{"compound": "NaBiF6", "space_group": "Fm-3m", "system": "on the lattice of NaSbF6", "method": "GGA-PBEsol", "remark": "doubtful; without LO-TO splitting", "highest optical phonon frequency at Γ [cm^-1]": 587}
{"compound": "RhCuAl2 intermetallic", "space_group": "No. 123", "method": "GGA-PBE", "lowest Γ-point phonon frequency excluding acoustic modes (imaginary reported as negative) [cm^-1]": 125.6}
{"compound": "titanium vanadium oxide (Ti3VO8)", "space_group": "No. 115", "system": "+1.6% [001] uniaxial strain", "method": "rSCAN", "largest atomic spin magnetic moment [μ_B]": 1.052}
{"compound": "calcium bismuth tantalum oxide (Ca2BiTaO6)", "space_group": "No. 87", "method": "GGA-PBE", "orientationally averaged effective hole mass (harmonic average) [m_e]": 0.488}
{"compound": "bismuth vanadium selenide (BiVSe4)", "space_group": "No. 187", "method": "PBE+D3(BJ)", "formation enthalpy [eV atom⁻¹]": -0.2}
{"compound": "rhombohedral FeBiO3", "observed": "ordered moment = 3.75 μB (R3c, for Fe)", "method": "GGA-PBEsol", "largest atomic spin magnetic moment [μ_B]": 3.667}
{"compound": "ordered CoGe1.75Si0.25", "space_group": "No. 5", "method": "RPBE", "remark": "doubtful: it includes the strain energy of another functional's geometry", "formation enthalpy [eV atom⁻¹]": -0.1}
{"compound": "Ru2CoIrSi8", "space_group": "R3m", "method": "GGA-PBEsol", "lattice parameter a [Å]": 3.800, "lattice constant c [Å]": 41.16, "density [g/cc]": 6.562, "average nearest-neighbor distance [Å]": 2.374, "minimum distance from Co to its nearest neighbors [Å]": 2.246, "d_max from Co to its first coordination shell [Å]": 2.338}
{"compound": "ordered InSe0.5S0.5", "space_group": "No. 31", "system": "biaxial ε∥ = -1.6%, (001) plane", "method": "GGA-PBE", "cell volume per atom [Å³ per atom]": 27}
{"compound": "Zn5S3SeTe", "space_group": "No. 44", "method": "HSE03", "calculated band gap Eg [eV]": 1.9}
{"compound": "ZnMgGe2O6", "space_group": "No. 146", "system": "+2.4% [11-20] uniaxial strain", "method": "MACE-MPA-0 (machine-learned potential)", "cell volume per atom [Å³ per atom]": 10}
{"compound": "potassium manganese oxide (KMn2O3)", "space_group": "No. 166", "method": "PBE+U", "net spin moment [μB per atom]": 1.3}
{"compound": "HfSiC2", "space_group": "No. 186", "system": "biaxial ε∥ = +1%, (0001) plane", "method": "DFT-LDA", "calculated Eg (direct) [eV]": 1.000}
{"compound": "Si", "space_group": "Ia-3", "system": "at 4.5 GPa", "observed": "Si (Fd-3m) at ambient pressure: highest zone-centre phonon = 520.9 cm⁻¹ (Raman)", "method": "WC", "remark": "without LO-TO splitting", "highest optical phonon frequency at Γ [cm^-1]": 495}
{"compound": "BaPb3 intermetallic", "space_group": "No. 166", "system": "shear strain of +1.5% between the [0001] and [11-20] directions", "method": "r2SCAN meta-GGA", "average nearest-neighbor distance [Å]": 3.373, "minimum distance from Ba to its nearest neighbors [Å]": 3.692, "d_max from Ba to its first coordination shell [Å]": 3.787}
{"compound": "hafnium zirconium titanium oxide (HfZrTi2O8)", "space_group": "No. 6", "system": "-2% [001] uniaxial strain", "method": "RPBE", "remark": "doubtful", "orientationally averaged effective hole mass (harmonic average) [m_e]": 2.622}
{"compound": "titanium silicide (TiSi)", "space_group": "No. 65", "system": "-1.2% [001] uniaxial strain", "method": "MACE-MPA-0 (machine-learned potential)", "strain-induced change in total energy [meV atom⁻¹]": 0.822, "tension-positive uniaxial stress [GPa]": -1.514}
{"compound": "indium gallium aluminum antimonide (InGaAl2Sb4)", "space_group": "No. 8", "system": "-1% [001] uniaxial strain", "method": "GGA-PBEsol", "strain-induced change in total energy [meV atom⁻¹]": 0.774, "tension-positive uniaxial stress [GPa]": -0.714}
{"compound": "hcp Hf", "system": "4.5 GPa", "method": "DFT-LDA", "basal-plane resistivity scaling figure of merit (ρ0λ) [10⁻¹⁶ Ω m²]": 14.92, "product of resistivity and electron mean free path along the c direction [10⁻¹⁶ Ω m²]": 10.76}
{"compound": "LaH2F", "space_group": "No. 191", "system": "-2% [11-20] uniaxial strain", "method": "SevenNet-l3i5+D3(BJ) (machine-learned potential)", "strain-induced change in total energy [meV atom⁻¹]": 2.312, "tension-positive uniaxial stress [GPa]": -2.295}
{"compound": "Cu2PbGeS4", "space_group": "I-4", "system": "-1.2% biaxial strain in the (001) plane", "method": "GGA-PBEsol", "orientationally averaged effective hole mass (harmonic average) [m_e]": 0.829, "strain-induced change in total energy [meV atom⁻¹]": 1.101, "average in-plane stress (tensile positive) [GPa]": -0.708}
{"compound": "FeCoNi2 intermetallic", "space_group": "No. 25", "system": "biaxial ε∥ = -2%, (001) plane", "method": "GGA-PBEsol", "d_max from Co to its first coordination shell [Å]": 2.474, "ε⊥ (normal to the (001) plane) [%]": 2.245}
{"compound": "K6NBr3", "space_group": "No. 225", "method": "PBEsol+D3", "lowest Γ-point phonon frequency excluding acoustic modes (imaginary reported as negative) [cm^-1]": -61.53}
{"compound": "V2O2Te", "space_group": "No. 109", "system": "15 GPa", "method": "GGA-PBEsol", "cell volume per atom [Å³ per atom]": 12}
{"compound": "Re2WS3Se3", "system": "2D sheet, under an in-plane biaxial strain of +1%", "method": "GGA-PBE", "remark": "doubtful", "IP [eV]": 4.5}
{"compound": "HfSSe", "system": "2D sheet", "method": "GGA-PBE", "average electron effective mass [m_e]": 0.38}
{"compound": "ordered TiCl1.5Br1.5", "space_group": "No. 6", "method": "PBE+D3(BJ)", "average Ti-site bond length (6 nearest neighbors) [Å]": 2.482}
{"compound": "ordered Si0.375Ge0.625", "space_group": "No. 6", "method": "HSE06 hybrid DFT", "calculated band gap Eg [eV]": 0.9}
{"compound": "marcasite-type FeSe2", "space_group": "No. 58", "method": "AM05", "remark": "doubtful", "orientationally averaged effective hole mass (harmonic average) [m_e]": 0.648}
{"compound": "NdO", "space_group": "Fm-3m", "method": "GGA-PBEsol", "net spin moment [μB per atom]": 1.8}
{"compound": "TaVCSn", "space_group": "No. 25", "system": "10 GPa", "method": "PET-MAD-S 1.6 (machine-learned potential)", "cell volume per atom [Å³ per atom]": 16}
{"compound": "Hf4ZrC5", "space_group": "R-3m", "system": "+2% biaxial strain in the (0001) plane, other dimensions held", "method": "GGA-PBEsol", "electronic density of states near the Fermi level (within about 0.2 eV) [states/eV per atom]": 0.148}